Computed values

LDA (VWN) run on CoNi3Si4 (R3, rhombohedral), ε_[0001] = +2%, uniaxial finished: density of states within about 0.2 eV of the Fermi level = 0.296 states/eV per atom
PBEsol run on Fe3SO6 (R3), at 10 GPa finished: magnetic moment = 0.40 μB/atom
r2SCAN run on HfN3Nb2 (P4/mmm, tetragonal) finished: formation energy = -1.44 eV/atom
HSE06@PBE run on K2Sn2Se5 (C2/c) finished: theoretical band gap = 1.57 eV
PBEsol run on 24R-ZnS (R3m), +1% uniaxial strain along [0001] finished: volume = 19.3 Å³/atom [observed: unstrained ZnS (P63mc): volume 19.81 Å³/atom (diffraction)]
LDA run on HfN3Ti2 (I4/mmm, tetragonal), (001) biaxial strain, ε∥ = +2.25%, ε⊥ = 0 finished: density of states within about 0.2 eV of the Fermi level = 0.412 states/eV per atom
PBEsol run on C3Ge3Si5Sn (P3m1, trigonal) finished: formation energy = 0.12 eV/atom
SevenNet-0+D3(BJ) (machine-learned potential) run on AlGaO6Sc2 (Cm, monoclinic) finished: formation energy = -3.01 eV/atom